YRh₂P₂ (space group P4/nmm, No. 129) by r2SCAN meta-GGA → cell parameter a 4.100 angstrom, length of lattice vector c 9.455 angstrom, mass density 7.453 g/cm³, average nearest-neighbor distance 2.494 angstrom
V₂SSe₃ (space group Pmm2, No. 25) by vdW-DF-C09 (remark: doubtful: it includes the strain energy of another functional's geometry) → heat of formation -0.9 eV atom⁻¹
Sc₃InAlN₅ (space group R3m, No. 160), pressurized to 4 GPa by DFT (PBEsol) → hole conductivity effective mass (directional harmonic mean) 0.631 m₀
Mo2IrCo5 (space group Amm2) by DFT (PBEsol) → cell volume per atom 12 Å^3/atom
Ta₂WVTe₈ (space group P3m1, No. 156) by r2SCAN+rVV10 → max. atomic spin moment m_s 1.273 Bohr magnetons
AgInSn (space group F4̄3m, No. 216), at the lattice parameters of CuInSn by HSE06 hybrid DFT → average DOS within approximately ±0.2 eV of the Fermi level 0.268 states/eV per atom, Fermi velocity averaged over the Fermi surface 14.12 10⁵ m/s
HfZrSn₂As₂ (space group P4mm, No. 99) by OFR2 → cell volume per atom 21 Å^3/atom
Co₅NiSn₆ (space group Cmmm, No. 65) by DFT (PBEsol) → cell volume per atom 15 Å^3/atom
O (space group P42/mnm), at 8 GPa by r2SCAN+D3(BJ) → calculated bandgap energy 0.5 eV
Ag5Pd5Sn2 (space group Pmm2), Pmm2 order with 58% unlike pairs by r2SCAN meta-GGA → heat of formation -0.2 eV atom⁻¹
LiOsBr₆ (space group R3̄m, No. 166), pressurized to 1 GPa by DFT (PBEsol) → average DOS within approximately ±0.2 eV of the Fermi level 0.960 states/eV per atom
ZrS3 (space group Cmcm) by r2SCAN+D3(BJ) → calculated bandgap energy 1.3 eV; vs experimental value: ZrS3 (P21/m): band gap = 2.0 eV (roughly, at an unstated temperature)
Y₃TaO₇ (space group Cmcm, No. 63), shear strain of +4.5% between the [001] and [100] directions by evGW0@r2SCAN → calculated bandgap energy 5.7 eV
Sr₄Te₃ (space group R3̄m, No. 166), -0.8% strain applied along the [11̄00] axis by DFT-LDA → cell volume per atom 38 Å^3/atom
Mg₂Co₂Sn (space group P4/mbm, No. 127) by SevenNet-l3i5 (machine-learned potential) → bulk modulus B 77 GPa
AlWTiHf2N5 (space group Imm2), -2% uniaxial strain along [010] by WC → calculated bandgap energy 0.0 eV
TaPtGe (space group P2₁/m, No. 11) by HISS+SOC → average DOS within approximately ±0.2 eV of the Fermi level 0.262 states/eV per atom
MnFe₂Si (space group P4/mmm, No. 123) by optPBE-vdW → average DOS within approximately ±0.4 eV of the Fermi level 1.100 states/eV per atom, spin polarization around the Fermi energy 8.90 %, max. atomic spin moment m_s 2.737 Bohr magnetons
RuPtNi4Si6 (space group Pmm2) by r2SCAN meta-GGA → cell volume per atom 12 Å^3/atom
Ti₂RhNiAg₂Al₂ (space group Fmm2, No. 42) by r2SCAN meta-GGA → cell volume per atom 15 Å^3/atom
C₁₄H₄Te₁₂ (space group P1̄, No. 2), pressurized to 3 GPa by rVV10 → cell volume per atom 19 Å^3/atom
fluorite-type AuIn₂, -0.75% strain applied along the [111] axis by r2SCAN meta-GGA → cell parameter a 6.572 angstrom, mass density 9.982 g/cm³, average nearest-neighbor distance 2.838 angstrom, shortest bond length from In to its first coordination sphere 2.838 angstrom, longest In bond length in the first coordination shell 2.849 angstrom, average strain perpendicular to the loading direction 0.300 %; vs experimental value: unstrained AuIn2 (Fm-3m): density = 10.3 g/cm³; unstrained AuIn2 (fluorite type, Fm-3m): a = 6.515 Å
TaAgCu (space group P4/nmm, No. 129) by r2SCAN meta-GGA → cell parameter a 2.785 angstrom, length of lattice vector c 12.18 angstrom, mass density 12.39 g/cm³, average nearest-neighbor distance 2.745 angstrom
Au₂NiSn (space group R3m, No. 160), shear strain of +1.8% between the [11̄00] and [0001] directions by r2SCAN meta-GGA → average DOS within approximately ±0.2 eV of the Fermi level 0.521 states/eV per atom, Fermi velocity averaged over the Fermi surface 6.497 10⁵ m/s, energy difference ΔE with respect to the unstrained lattice 0.235 meV atom⁻¹, shear stress component 0.239 GPa